| Formula | Symmetry | Case | Functional | Calculated band gap [eV] | experimental value |
|---|---|---|---|---|---|
| rhombohedral BAlAsSb | R3m | - | WC | 0.62 | - |
| orthorhombic NbW2ReS8 | Pmm2 | - | rev-vdW-DF2 | 0.64 | - |
| CsSnBr2I | Amm2 | - | r2SCAN | 0.42 | CsSnBr2I (alloy, Pm-3m): band gap = 1.65 eV (optical absorption onset) |
| Mo2Ta2S7Se | P3m1 | - | r2SCAN+rVV10 | 0.00 | - |
| Ga5AlAs6 | Cm | -0.5% biaxial strain in the (001) plane | r2SCAN | 1.09 | - |
| orthorhombic La2GaAl2As | Imm2 | +2.4% (001) biaxial strain, out-of-plane dimension fixed | PBEsol | 0.00 | - |
| hexagonal In2SeS | P-6m2 | (0001) biaxial strain, ε = +2% | LDA | 0.00 | - |
| orthorhombic Nb2CuAl | Pmmm | (001) biaxial strain, ε = +0.5% | PBEsol | 0.00 | - |
| trigonal MgZn3O4 | P3m1 | - | HSE06@PBE | 2.88 | MgZn3O4 (alloy, P63mc): band gap = 3.83 eV (film, optical absorption) |
| ZrSiO4 | F-43m | - | B3LYP | 6.64 | ZrSiO4 (body-centred tetragonal, I41/amd): band gap = 6.5 eV (approximate experimental value) |
| monoclinic Zr4Co2In5 | P2/m | (001) biaxial strain, ε = +1.5% | PBE | 0.00 | - |
| Li2W2O7 | P-1 | - | HSE06@PBE | 5.33 | optical gap = 4.03 eV (powder, absorption onset in UV-Vis diffuse reflectance) |
| trigonal GeBi4Te7 | P-3m1 | - | HSE06@PBE | 0.64 | band gap = 0.22 eV (0 K) |
| cubic LaLuAl2O6 | Fm-3m | - | HSE06@PBE | 5.01 | - |
| trigonal Mo4SeTe7 | P3m1 | +1% strain along [1-100], no Poisson relaxation | HSE06@PBE | 0.87 | - |
| cubic NaLuPd6O8 | Pm-3 | - | PBE | 0.00 | - |